Computed values

We ran BEEF-vdW on Ti5Ir6Cu [Immm, #71] (at the lattice parameters of Ti5Co6Cu) and found that its theoretical band-gap energy is 0.0 eV. We ran HSE on UCoGe [P63/mmc, #194] and found that its theoretical band-gap energy is 0.0 eV. In the lab, UCoGe (Pnma) shows a band gap of 0 eV (a metal, no gap). When In3AlAs4 [Pm, #6] (P1 ordering, 42% unlike pairs) is calculated with HSE06@PBE, the theoretical band-gap energy is 0.7 eV. We ran TPSSh on Ba2SrCaSe3S [P1, #1] and found that its theoretical band-gap energy is 2.7 eV. When VSnTeS2Se [Cm] (on the lattice of NbSnTeS2Se) is calculated with r2SCAN+rVV10, the theoretical band-gap energy is 0.0 eV. We ran r²SCAN on MgPdAu6 [I4/mmm, #139] (ε_biax = -2.4% in the (001) plane, all other strains zero) and found that its theoretical band-gap energy is 0.0 eV. We ran DFT-LDA on Ge3Sn3Si2 [Cm, #8] (biaxially strained by +1% in the (001) plane) and found that its theoretical band-gap energy is 0.0 eV. We ran mBJ on InGaZnO4 [R3m, #160] (biaxially strained by +0.5% in the (10-10) plane) and found that its theoretical band-gap energy is 2.9 eV. Measurements on unstrained InGaZnO4 (phase not stated) find a band gap of 3.4 eV. When NaInO2 [I-42d, #122] is calculated with GGA-PBEsol, the theoretical band-gap energy is 1.4 eV. When NaInO2 (rhombohedral delafossite, R-3m) is measured, the band gap is 3.9 eV (powder, diffuse reflectance spectroscopy). We ran HSE on ZrTeSe [P1] (P1 order with 54% unlike pairs) and found that its theoretical band-gap energy is 0.0 eV. When Sr2SnTe3 [P-3m1, #164] is calculated with MVS, the theoretical band-gap energy is 2.0 eV. When Sc6AlGaO2 [Fmmm, #69] (-0.5% [010] uniaxial strain) is calculated with HSE, the theoretical band-gap energy is 0.0 eV.